compound	symmetry	case	method	remark	result	experiment
ZrTi₃O₈	C2/m	-	GW (G0W0 from PBE)	-	theoretical Eg^dir 3.373 eV	-
antiperovskite Sc₃InN	-	(001) in-plane biaxial strain of -3%	r²SCAN+SOC	-	density of states within about 0.2 eV of the Fermi energy 0.436 states/eV per atom	-
AlSc₄N₅	I4/m	-	HSE03	-	theoretical Eg^dir 2.059 eV	-
GaB₃P₄	Amm2	Imm2 ordering	GFN1-xTB (tight binding)	-	relative energy E_rel (reference: P4̄3m ordering) 21.82 meV/atom	-
In₄Ga₂PAs₅	C2	(001) in-plane biaxial strain of -0.75%	DFT (PBEsol)	-	energy relative to the unstrained structure 0.845 meV/atom; avg. in-plane stress (+ = tension) -0.665 GPa	-
SiGe₉	Imm2	-	PET-OMat-S (machine-learned potential)	without LO-TO splitting	top zone-centre optical mode 371 cm-1	-
alpha-quartz silica	-	(0001) in-plane biaxial strain of -1%	r2SCAN meta-GGA	-	energy relative to the unstrained structure 1.092 meV/atom; avg. in-plane stress (+ = tension) -0.954 GPa	-
alpha-bismuth triborate	-	-	MACE-MPA-0 (machine-learned potential)	without LO-TO splitting	top zone-centre optical mode 1376 cm-1	highest zone-centre phonon = 1484 cm⁻¹ (single crystal, 300 K, polarized infrared reflectivity)
AuBiCl4	Cmmm	-	HSE06@PBE	-	theoretical Eg^dir 1.920 eV	-
BaSrNb₂O₆	Fm3̄m	-	MACE-MPA-0 (machine-learned potential)	-	polycrystalline shear modulus in the Voigt-Reuss-Hill approximation 72.61 GPa; E_VRH 189.6 GPa; Voigt-Reuss-Hill Poisson ratio ν_VRH 0.306; longitudinal sound speed in the polycrystalline material 6.553 km s⁻¹; polycrystalline transverse sound velocity 3.468 km s⁻¹; θD from elastic constants 479.6 K	-
SrZn₂N₂	P2/m	[100] axis strained uniaxially by -1.6%	rev-vdW-DF2	-	mean atomic volume 14.9 Å^3/atom	-
YNi2B2C	I4/mmm	-1.5% biaxial strain in the (110) plane	DFT (PBE)	-	mean atomic volume 10.7 Å^3/atom	-